Simulation summary

formula	symmetry	system	experimental value	theory	computed VBM–CBM gap [eV]
CaHfS3	Pnma	-	-	HSE06@PBE	1.52
(110) Fe₃Ni₂ surface	I4/mmm	t_film = 5.3 Å	-	r²SCAN	0.00
(112̄0) CaCuP surface	P6₃/mmc	t_film = 8.1 Å	CaCuP (hexagonal, planar Cu-P sheets, P63/mmc): band gap = 0.9 eV (film, optical transmission and reflection)	GGA-PBEsol	0.72
Li₂HfO₃	C2/c	-	-	HSE06@PBE	6.25
(001) AgP₂ surface	P2₁/c	t_film = 14.5 Å	-	HSE06@PBE	0.67
As₄P₃Br₃	Cm	nanosheet, 1-layer	-	HSE06@PBE	1.46
WMo₃Te₃S₂Se₃	Pm	-	-	GW (G0W0 from PBE)	1.08
(111) Ag₃Pd surface	Pm3̄m	t_film = 4.7 Å	-	GGA-PBE	0.00
(100) monoclinic Ga₂O₃ surface	-	t_film = 12.1 Å	bulk Ga2O3 (β, C2/m): optical gap = 4.7 eV (single crystal, (100) face, UV transmission)	HSE06@PBE	3.65
BiTeI	P3m1	sheet, 3 layers	bulk BiTeI (P3m1): optical gap = 0.39 eV (295 K, absorption)	HSE06@PBE	1.34
GaSc₃B₂N₆	Cm	-	-	vdW-DF-cx	1.69
(100) SnGeO₄ surface	Cmmm	t_film = 6.5 Å	-	GGA-PBEsol	1.16
(100) TiMo surface	Cmmm	t_film = 11.1 Å	-	optB86b-vdW	0.00
Zr₃TiSe₈	Pmm2	nanosheet, number of layers: 2	-	r²SCAN	0.49
M'-YTaO4	P2/c	-	optical gap = 5.1 eV (at an unstated temperature, from absorption and luminescence, on a powder)	GGA-PBEsol	4.01
(112̄0) TiV₃Al₂C₂ surface	P3m1	t_film = 5.8 Å	-	revPBE	0.00
PTaO₂Se₂	Pm	-	-	PBE0@PBE	3.09
(110) B3 AlSb surface	-	t_film = 8.7 Å	bulk AlSb (sphalerite, F-43m): band gap = 1.6 eV (298 K)	GGA-PBEsol	0.65
Co₄SiGe₃	R3	-	-	vdW-DF-cx	0.00
(001) HfTiO₄ surface	P2/c	t_film = 7.7 Å	HfTiO4 (orthorhombic, Pbcn): optical gap = 3.42 eV (film, as deposited, indirect allowed transition, XPS Hf:Ti 0.48:0.52, optical absorption)	HSE	3.79
β-Ge₃N₄	-	-	-	HSE	3.52
Ga₄Se₃S	-	nanosheet	-	PBE+D4	1.87
InGa4As4Sb	R3m	(11-20) surface, 6.2 Å film	-	HSEsol	0.70
zinc-blende CdSe	F4̄3m	-	band gap = 1.7 eV (zincblende, 300 K)	GGA-PBEsol	0.33
WSeS	C2/m	-	WSeS (P3m1): optical gap = 1.84 eV (film, 1 layer, photoluminescence band centre)	r²SCAN+rVV10	1.10
In₂Ga₂AlP₅	Imm2	-	-	HSE	2.17
(010) TiNiAl₄ surface	Amm2	t_film = 5.9 Å	-	LDA	0.00
(001) B1 YN surface	-	t_film = 9.8 Å	bulk YN (Fm-3m): band gap = 1.5 eV	GGA-PBEsol	0.20
α-GeTe	R3m	(11-20) surface, 8.3 Å film	bulk GeTe (distorted rock salt, R3m): band gap = 0.6 eV	GGA-PBEsol	0.51
(001) FeSi-type OsSi surface	-	t_film = 4.7 Å	bulk OsSi (cubic, P213): band gap = 0.34 eV	HSEsol	0.00
BaPCl	Cc	-	-	HSE06@PBE	1.57
Li₃In₂	R3̄m	-	-	revPBE	0.00